Computed values

Calculations on Hf6ON2 in P-31m, No. 162 with r2SCAN meta-GGA yield a bulk modulus B_0 of 189 GPa.
In experiments on WO3 (P21/c), the volume is 13.22 Å³/atom (diffraction). Calculations on orthorhombic WO3 in Pbcn, No. 60 with r2SCAN+U yield a volume per atom of 13.5 Å³ per atom.
Experimentally, Al2O3 (sapphire, R-3c) has a thermal conductivity of 0.42 W/(cm K), or 42 W/(m K) (single crystal, along c). With r2SCAN meta-GGA, we obtain for Al2O3 in R-3, No. 148 (temperature: 300) a κ_L,c(300 K) from DFT (r2SCAN) + phonon BTE of 11.55 W/mK.
Calculations on Pd6Te5Se in P-62m, No. 189 with r2SCAN meta-GGA yield a shear modulus of elasticity of 17 GPa and an E-modulus of 49 GPa.
Calculations on a (111) slab of GdIn3O6 in Ia-3, No. 206 with r2SCAN meta-GGA yield a VBM depth below vacuum of 6.05 eV.
Calculations on In4SeS3 in Cc, No. 9 with r2SCAN+rVV10 yield a formation energy from the elements of -0.68 eV per atom.
Calculations on ZnSb2 in I4122, No. 98 with r2SCAN+rVV10 yield a phonon MFP at 50% of cumulative κ_L at 300 K from the Boltzmann transport equation with r2SCAN of 37.7 nm and a fractional four-phonon contribution to the inverse lifetime of heat-carrying phonons at 300 K from Boltzmann transport theory at the r2SCAN level of 11.6 %.
With r2SCAN meta-GGA, we obtain for B4As3P in I-42m, No. 121 a calculated minimum vertical gap between the valence and conduction bands of 1.55 eV.
Calculations on PdCu3Zn4 in I4/mmm, No. 139 with r2SCAN, from the optical spectrum yield a Drude plasma frequency of 7.78 eV.
With r2SCAN meta-GGA, we obtain for the (100) surface of GeClF in Pnma a specific surface energy of 0.15 J m⁻².
With HSE06, with r2SCAN's spin-orbit correction, we obtain for Zn2GeO4 in R-3, No. 148 (wavelength: 266, thickness: 1200, diameter: 40, bias: 3, gap: HSE06, bands: semilocal) a calculated energy gap of the photodiode's absorbing layer of 4.07 eV.
Calculations on Ca2VWO6 in P21/c with r2SCAN+U yield a calculated density of 5.85 g cm⁻³.
With r2SCAN with the coupling to phonons, we obtain for MgZr3 in Pm-3m, No. 221 a γ (r2SCAN) of 13.25 mJ/(mol K²).
Calculations on La3RhO in Pnma, No. 62 with r2SCAN meta-GGA yield a net spin moment of 0.00 μB/atom.
With rev-vdW-DF2, we obtain for Sb4Te3 in R-3m a calculated density of 6.38 g cm⁻³, an energy relative to the most stable decomposition products of 4 meV atom⁻¹ and a density of states at the Fermi energy of 0.03 per eV per atom.
With r2SCAN meta-GGA, we obtain for BaCeO3 in Pnma a net spin moment of 0.00 μB/atom.
With r2SCAN+U, we obtain for Ni3GeO6 in R3 a calculated band gap of 0.94 eV.
Calculations on CoMnO3 in R-3 with r2SCAN+U yield a volume per atom of 9.7 Å³ per atom.
When Ag2SnTe3 (phase not stated) is measured, the band gap is 0.08 eV (thermal gap, transport). With HSE06 hybrid DFT, we obtain for Ag2SnTe3 in Cmc21, No. 36 a calculated band gap of 0.62 eV.
Calculations on CoAl3O6 in R3, No. 146 with r2SCAN meta-GGA yield a calculated density of 4.60 g cm⁻³, an energy relative to the most stable decomposition products of 24 meV atom⁻¹ and an atomization energy per atom of 6.04 eV per atom.
With r2SCAN+rVV10, we obtain for Mg4Pd3CuGeSb3 in R3m, No. 160 a formation energy from the elements of -0.52 eV per atom.
Calculations on Li6LaSb3 in R-3m, No. 166 (temperature: 900, bands: hse06, carriers: electrons, doping: 19) with r2SCAN's bands fitted to HSE06's (with spin-orbit coupling) yield an E_g used (HSE06+SOC) of 0.35 eV.
Calculations on MgNb5Sb2 in P-4m2, No. 115 with r2SCAN+rVV10 yield a shear modulus of elasticity of 62 GPa and an E-modulus of 165 GPa.
Calculations on La5YO6Te3 in Imm2, No. 44 (gap: HSE06, wavelength: 201, period: 100, width: 30, height: 150) with Meep, on r2SCAN+rVV10 with the gap of HSE06 yield a wire-grid extinction ratio (ER) at λ = 201 nm of 43.9 dB and a WGP transmission T (λ = 201 nm) of 29 %.